When AgGaSeS (Cc) is calculated with HSE06 hybrid DFT, the calculated energy band gap is 1.9 eV. Experimentally, AgGaSeS (alloy, I-42d) has a band gap of 2.33 eV (nanostructure, UV-vis absorption edge extrapolation). We ran a learned potential, harmonic, on a structure that the potential relaxed and DFT didn't on the scandium arsenide Sc$_{5}$As$_{2}$ (C2/c, monoclinic) and found that its MLIP-predicted lowest ω$_{opt}$(Γ) (< 0 if imaginary) is 63 1/cm, its MLIP highest zone-center phonon frequency without the non-analytical correction is 294 1/cm, its phonon ω$_{min}$ over cell-doubling q (ML potential, < 0 if imaginary) is -7 1/cm and its maximum phonon frequency (machine-learning potential) is 300 1/cm.